Computed values

## BN (Fmm2, no. 42), +1.2% biaxial strain parallel to (010)
HSE06@PBE results
calculated smallest direct gap: 5.853 eV
expt.: BN (hexagonal (h-BN), P63/mmc): smallest direct gap = 6.45 eV (film, doped, 300 K, photocurrent excitation spectroscopy)

## Al2O3 (R-3, no. 148)
GW (G0W0@PBE) results
calculated smallest direct gap: 8.650 eV
expt.: Al2O3 (R-3c): band gap = 8.8 eV

## ordered ZrSe1.5S0.5 (Cm, no. 8), with the lattice vectors of Sn2Se3S
LDA results
remark: doubtful: the gap is so narrow that the bands may be crossed or inverted
calculated smallest direct gap: 0.124 eV

## ordered Hf2ZrSi0.5Ge0.5O8 (P-4m2, no. 115)
GGA-PBEsol results
calculated smallest direct gap: 3.855 eV

## SnO2 (Fd-3m, no. 227)
HSEsol results
calculated smallest direct gap: 3.400 eV
expt.: SnO2 (rutile, P42/mnm): band gap = 3.8 eV (powder, UV-vis-NIR diffuse reflectance)

## ScBi2AlO6 (R3)
GW (G0W0@PBE) results
calculated smallest direct gap: 3.924 eV

## HfRbCsF6 (P3m1, no. 156)
HSE06@PBE results
calculated smallest direct gap: 9.628 eV

## Ti2LaKO6 (I-42m, no. 121), with the lattice vectors of KLaZr2O6
vdW-DF-cx results
calculated smallest direct gap: 1.606 eV

## GaAlN2 (R-3m), +2% biaxial strain in the (0001) plane
LDA results
calculated smallest direct gap: 2.406 eV

## CuScO2 (P63/mmc), on the lattice of CuGaO2
PBE0 results
calculated smallest direct gap: 4.193 eV
expt.: unstrained CuScO2 (3-layer polytype, R-3m): optical gap = 3.88 eV (powder, UV-vis absorption spectra)

## ordered Sc0.8In0.2N (R-3m, no. 166)
WC results
calculated smallest direct gap: 1.343 eV

## monoclinic SrC2, uniaxial [001] strain of -3%, laterally clamped
rSCAN results
calculated smallest direct gap: 2.866 eV

## ZrHf2GeO8 (Pmm2, no. 25)
GGA-PBEsol results
calculated smallest direct gap: 1.139 eV

## tetragonal LaOF (P4/nmm, no. 129), under uniaxial strain of -3.6% in the [110] direction
PBE+D3 results
calculated smallest direct gap: 4.559 eV

## Al3P2As (C222, no. 21), +0.8% biaxial strain parallel to (001)
HSE06@PBE results
calculated smallest direct gap: 2.104 eV

## CdCl2, sheet
HSE06@PBE results
calculated smallest direct gap: 5.177 eV

## alpha-quartz GeO2 (P3221)
r2SCAN0 results
calculated smallest direct gap: 6.553 eV
expt.: band gap = 6.6 eV (hexagonal, quartz type)

## CdHgZn2S4 (Cm), -1% biaxial strain in the (100) plane
HSE06@PBE results
calculated smallest direct gap: 1.866 eV

## Sc2LaS4I (P4/mmm, no. 123), with the lattice vectors of LaSc2S4Br
GGA-PBEsol results
calculated smallest direct gap: 0.674 eV

## γ-GeTe (Pnma)
LDA results
calculated smallest direct gap: 0.450 eV

## AlInCdSe4, 2D sheet, with the lattice vectors of CdInAlS4
PBE+D3(BJ) results
calculated smallest direct gap: 0.471 eV

## alpha-MgH2 (P42/mnm, no. 136)
GW (G0W0@PBE) results
calculated smallest direct gap: 6.771 eV

## SnSSe, sheet
HSE06@PBE results
remark: doubtful: the step to a band edge, which was taken from another method's bands, may not hold here
calculated smallest direct gap: 0.792 eV

## GaSrLi3Te4 (P-43m, no. 215)
BLYP results
calculated smallest direct gap: 0.306 eV